Calculated properties

Q: What does r2SCAN give for the NbFeTe3(100) surface (space group P21/m)?
A: The ionisation energy is 4.9 eV.

Q: What does r2SCAN give for the 2H-CuYO2(10-10) surface?
A: The ionisation energy is 4.8 eV.

Q: What does r²SCAN+rVV10 give for the GeS(010) surface (space group Cmc21)?
A: The ionisation energy is 5.0 eV.
In the lab, GeS (orthorhombic (GeS-type, Pnma)) shows an ionisation energy of 5.7 eV (photoemission).

Task: estimate the r²SCAN+U result for the BeGeN2(120) surface (space group Pna21).
Answer: ionisation energy 5.5 eV

Q: What does r2SCAN give for the WNa3N3(010) surface (space group Cc)?
A: The ionisation energy is 2.2 eV.

Q: What does r2SCAN give for the AlY3O6(21-31) surface (space group R-3)?
A: The ionisation energy is 5.4 eV.

Q: What does r2SCAN give for the Ba3RhC3N3(10-10) surface (space group P63/m)?
A: The ionisation energy is 1.8 eV.

Q: What does r2SCAN give for the ordered MgTe0.75Se0.25(114) surface (space group P-4m2)?
A: The ionisation energy is 6.1 eV.